Computed values

compound, space group, case, method, remark, result, experiment
Y4HfZrN6, C2/m, -3.6% biaxial strain in the (001) plane, HSEsol+SOC, -, "near-Fermi-level density of states (DOS, window half-width ≈ 0.4 eV) 0.152 states/eV per atom; energy relative to the unstrained structure 53.36 meV per atom; avg. in-plane stress (+ = tension) -19.05 GPa", -
CdI2-type HfS2, -, +4.5% shear strain between [1-100] and [11-20], r²SCAN0, -, calculated VBM–CBM gap 2.66 eV, "unstrained HfS2 (1T layered, P-3m1): band gap = 2.0 eV"
hexagonal Cd3MgPd2, "P6/mmm, hexagonal", -, r²SCAN+SOC, -, ΔH_f -0.23 eV atom⁻¹, -
tetragonal Cd3HgTi4, "I4/mmm, tetragonal", -, PBEsol, -, minimum optical phonon frequency ω_min at the Γ point (imaginary modes negative) 77.23 cm⁻¹, -
monoclinic HfMg2O4, "C2/m, monoclinic", -, HSE06, -, calculated VBM–CBM gap 5.55 eV, -
MgHfPtZn, F-43m, at 15 GPa, optPBE-vdW, -, mean atomic volume 15.7 A^3/atom, -
tetragonal Hf3Ni, "P4/mmm, tetragonal", -, PBEsol, -, θ_D from the mean sound velocity 262.7 K, -
cubic AlCsH6NaRb, "F-43m, cubic", -0.5% biaxial strain in the (001) plane, PBEsol, -, mean atomic volume 14.5 A^3/atom, -
hexagonal CMgN2, "P6_3/mmc, hexagonal", +4.5% shear strain between [1-100] and [0001], PBEsol, -, energy relative to the unstrained structure 0.238 meV per atom; shearing stress (τ) 0.213 GPa, -
La3MgN, P4/mmm, -, r2SCAN, -, mean atomic volume 27.0 A^3/atom, -
orthorhombic GaGe3Ti2, "Amm2, orthorhombic", +2.4% biaxial strain in the (001) plane, mBEEF, -, mean atomic volume 16.2 A^3/atom, -
K3AlGa2Sb3H3, Cm, -, PBEsol, -, ΔH_f -0.31 eV atom⁻¹, -
RbSrCO3F, P-6m2, "+2% biaxial strain in the (10-10) plane, other dimensions held", PBEsol, -, calculated VBM–CBM gap 4.11 eV, -
triclinic Na2SSb2SeTe2, "P1, triclinic", -, PBEsol, doubtful: the gap is so narrow that the bands may be inverted, orientationally averaged effective hole mass (harmonic average) 0.119 m_0, -
trigonal AgCuF6, "P312, trigonal", -, HSE06, doubtful: two programs disagree under PBEsol, mean nearest-neighbour distance 1.907 Å; smallest first-neighbour distance of fluorine 1.885 Å; longest F bond length in the first coordination shell 2.059 Å, -
rhombohedral Ga2N5Sc3, "R-3m, rhombohedral", -, BEEF-vdW, -, mean atomic volume 10.9 A^3/atom, -
tetragonal Co2NbSi2, "I4/mmm, tetragonal", -, PBEsol, -, bulk modulus B_0 223 GPa, -
cubic LaMgRh4, "F-43m, cubic", -, PET-OMAD-S (machine-learned potential), -, ΔH_f -0.39 eV atom⁻¹, -
Hf4IrAu, P4/mmm, -, HSE06, -, "near-Fermi-level density of states (DOS, window half-width ≈ 0.4 eV) 0.394 states/eV per atom", -
orthorhombic Al3As3GaP, "Amm2, orthorhombic", +1.5% biaxial strain in the (001) plane, M05-2X, -, calculated minimum direct energy gap 3.872 eV, -
orthorhombic AlGa4In2P7, "Imm2, orthorhombic", -1% uniaxial strain along [100], r2SCAN, -, longest Ga bond length in the first coordination shell 2.384 Å; strain averaged over the two transverse directions 0.235 %, -
rhombohedral Al5As2N2P, "R3m, rhombohedral", at 2 GPa, PET-OMAD-S+D3(BJ) (machine-learned potential), -, mean atomic volume 16.1 A^3/atom, -
LiHg2BSe4, I-4, -1.5% biaxial strain in the (001) plane, PBEsol, without LO-TO splitting, top zone-centre optical mode 582 cm⁻¹, -
rhombohedral CoF6Zr, "R-3, rhombohedral", at 3 GPa, r2SCAN, without LO-TO splitting, top zone-centre optical mode 624 cm⁻¹, -